formula; space group; case; theory; remark; result; experiment
Sn₃ZnO₄; Pmm2; isolated sheet, 2 layers thick; HSEsol; -; calculated E_g (direct) 2.254 eV; -
Li3AgPCl; R3m; (11-20) surface, 7.1 Å film; PBEsol; -; electron affinity (EA) 2.65 eV; -
TiVNb₂O₈; C222; -; SevenNet-l3i5 (machine-learned potential); -; bulk modulus B 126 GPa; -
Al4Zr2C5; R-3m; neutral Al-on-Zr antisite, 44-atom cell, from the pure elements; PBEsol; -; formation energy E_f 3.63 eV; -
SnSi₅; Imm2; -; PBEsol; -; "a 3.965 Å; lattice parameter b 11.89 Å; unit-cell edge length c 5.620 Å; mass per unit volume 3.249 g cm⁻³; ⟨d_NN⟩ 2.384 Å; d_min (non-H atoms only) 2.349 Å"; -
NiGe; -; (001)-cut slab, with a thickness of about 9 Å; PBE; doubtful; electronic density of states near the Fermi level (within about 0.2 eV) 0.504 states/eV per atom; -
karrooite (MgTi₂O₅); Cmcm; -; SevenNet-l3i5 (machine-learned potential); -; average volume per atom 11.7 Å³/atom; volume = 11.37 Å³/atom (diffraction)
inverse spinel Mg₂SnO₄; Imma; -; r²SCAN+rVV10; -; "calculated width of the largest electronic gap close to E_F 3.136 eV; calculated energy separation between the highest filled and lowest empty states 3.136 eV"; -
ordered Ge₀.₂₅Si₀.₇₅; P3m1; P_Ge (site 3 of 3), 1 out of 9; r²SCAN; -; "calculated width of the largest electronic gap close to E_F 0.374 eV; calculated energy separation between the highest filled and lowest empty states 0.000 eV"; -
ordered SnS₁.₂₅Se₀.₇₅; R3m; Nb_Sn (next to 3 S and 3 Se), 1 out of 8; HSE06; -; "calculated width of the largest electronic gap close to E_F 0.468 eV; calculated energy separation between the highest filled and lowest empty states 0.297 eV; net spin magnetic moment per cell 1 μ_B; highest spin magnetic moment among all atomic sites 0.665 μ_B"; undoped SnS1.25Se0.75 (alloy, P-3m1): optical gap = 1.71 eV (300 K, piezoreflectance)
ordered Si₀.₅Ge₀.₅(100) surface; Pmna; hydrogen-terminated film, 4.0 Å thick; PET-OMAD-S (machine-learned potential); -; excess energy per unit surface area vs. the bulk and free H₂ molecules 0.220 J m⁻²; -
MnPdGe; -; (10-10)-cut slab, ~10 Å thick, outermost Pd replaced by Pt; RPBE; -; net magnetization 1.21 μ_B/atom; -
NiSi₂(111) surface; Fm-3m; film thickness 15.6 Å; PBEsol; -; "⟨d_NN⟩ 2.320 Å; distance between the top and bottom atomic planes of the slab 13.81 Å; closest atom–atom distance 2.299 Å"; -
ordered Ge₀.₅Si₀.₅O₂(110) surface; C222₁; film thickness 15.0 Å; r²SCAN; -; surface energy σ 1.12 J m⁻²; -
Ag; -; (0001)-cut slab, ~7 Å thick, outermost Ag replaced by In; RPBE; doubtful; electronic density of states near the Fermi level (within about 0.2 eV) 0.314 states/eV per atom; -
AgP₂(001) surface; P2₁/c; film thickness 3.6 Å; PBEsol; -; "⟨d_NN⟩ 2.234 Å; distance between the top and bottom atomic planes of the slab 2.113 Å; closest atom–atom distance 2.107 Å"; -
BaTiS₃; Pm; neutral Baᵢ, calculated in a cell of 30 atoms; PBE; doubtful; "net spin magnetic moment per cell 0.444 μ_B; highest spin magnetic moment among all atomic sites 0.070 μ_B"; -
TiPdSi₂; Pmn2₁; -; PBEsol; -; formation energy -0.61 eV per atom; -
C; -; Si_C in a sheet, 1 out of 32; MS2; doubtful; IP 4.19 eV; -
Cd₂HgS₃; P3m1; P_S (site 3 of 6), 1 out of 18; PBEsol; -; "a 4.133 Å; unit-cell edge length c 20.30 Å; average nearest-neighbor distance at the 4-coordinate dopant site 2.469 Å; lattice volume change on a per-atom basis -0.067 %"; -
Hf2Se3S3; Pm; sheet, 1 layer; PBE+D3(BJ); -; "⟨d_NN⟩ 2.450 Å; thickness t measured between outermost atomic centres 6.135 Å; a 3.647 Å; lattice parameter b 5.216 Å"; -
MgZn₂S₃; R3m; -; PBE0@PBE; -; "calculated width of the largest electronic gap close to E_F 4.347 eV; calculated energy separation between the highest filled and lowest empty states 4.347 eV"; -
ordered Ga₀.₁₂₅Al₀.₈₇₅(11-20) surface; R-3m; film thickness 4.1 Å; LDA; -; work function 4.37 eV; -
Mo2GeSi3; Amm2; (010) surface, 4.6 Å film; PW91; doubtful: it includes the strain energy of another functional's geometry; surface energy σ 1.90 J m⁻²; -
ordered Mg₀.₅Cd₀.₅Te; R3m; neutral Te_Mg, calculated in a cell of 28 atoms; PBE; -; "calculated width of the largest electronic gap close to E_F 0.820 eV; calculated energy separation between the highest filled and lowest empty states 0.820 eV"; -
InAlPAs; R3m; neutral As_In, 28-atom simulation cell, with respect to the elemental phases; rSCAN; doubtful: it includes the strain energy of another functional's geometry; formation energy E_f 2.16 eV; -
Be₃ZnO₄; I-42m; +0.5% biaxial strain in the (001) plane; PBE0@PBE; -; "calculated width of the largest electronic gap close to E_F 7.071 eV; calculated energy separation between the highest filled and lowest empty states 7.071 eV"; -
YbBiSb; Amm2; Pb_Sb (next to 4 Bi, 2 Sb and 6 Yb), 1 out of 12; PBEsol; doubtful; electronic density of states near the Fermi level (within about 0.4 eV) 0.367 states/eV per atom; -
PbCdSSe; P3m1; (11-20) surface, 6.1 Å film; PBE; -; surface energy σ 0.28 J m⁻²; -
In₂AlPAs₂(010) surface; Cm; film thickness 6.2 Å; PBE+D3(BJ); -; IP 5.16 eV; -
Ti₃NiO₆; R3; Mg_Ti (site 3 of 3), 1 out of 12; LDA; -; "calculated width of the largest electronic gap close to E_F 0.444 eV; calculated energy separation between the highest filled and lowest empty states 0.000 eV"; -
Sn₂GeSiO₈; Cmmm; neutral Hᵢ, calculated in a cell of 24 atoms; PBE; -; maximum atomic displacement in the host lattice 0.289 Å; -